Calculated properties

DFT-HSE06 gives a film, in (010) orientation, of Sr2Zn3O5 (about 8 Å thick (on the ordered crystal's own axes), with Mg for the outermost Zn) a calculated electronic band gap of 3.18 eV.

DFT-HSE06 predicts that the ordered PbSe0.5Te0.5(100) surface (space group I4_1/amd, no. 141) (9.4 Å film) has a calculated electronic band gap of 1.04 eV. Experiment gives bulk PbSe0.5Te0.5 (alloy, Fm-3m) a band gap of 0.3 eV (300 K, optical gap).

DFT-HSE06 predicts that the Mg3Pd2Ag3(10-10) surface (space group P-62m, no. 189) (6.3 Å film) has a calculated electronic band gap of 0.00 eV.

DFT-r2SCAN gives the CsVI3(10-10) surface (space group P6_3/mmc, no. 194) (13.8 Å film) (remark: not the ground state) a calculated electronic band gap of 1.67 eV.

DFT-HSE06 gives the (110) surface of ZrTiPdIn (space group P4mm) (6.4 Å film) a calculated electronic band gap of 0.00 eV.

DFT-HSE06 predicts that the Hf4InC2Sb(11-20) surface (space group P-6m2, no. 187) (6.7 Å film) has a calculated electronic band gap of 0.00 eV.

DFT-PBEsol gives the (11-20) surface of LaAlWO6 (space group P312) (5.1 Å film) a calculated electronic band gap of 2.90 eV.

DFT-HSE06 gives Cs2Na3Br5 (space group C2/m) a calculated electronic band gap of 5.13 eV.